Simulation summary

* Nb2PtV2 (space group P2/c, monoclinic), 2 + 2 superlattice: PBEsol volume 15.2 Å³/atom
* AsGa2P (space group Cm, monoclinic): LDA volume 21.2 Å³/atom
* AgCdLaP2 (space group P3m1, trigonal): PBEsol volume 21.6 Å³/atom
* Cd4SSeTe2 (space group I-4, tetragonal): r²SCAN volume 30.9 Å³/atom
* AuNiPt8Ru2 (space group Pmm2, orthorhombic), 2 + 2 superlattice: r²SCAN (remark: doubtful) volume 15.1 Å³/atom
* CoNiZr4 (space group I422, tetragonal): r²SCAN volume 18.2 Å³/atom
* Cu2Ta5V5 (space group Pmmm, orthorhombic), 1 + 1 superlattice: PET-OMAD-S (machine-learned potential) volume 14.9 Å³/atom
* NbRu (space group P4/mmm): PBEsol volume 15.4 Å³/atom; vs measured: volume = 15.21 Å³/atom (diffraction)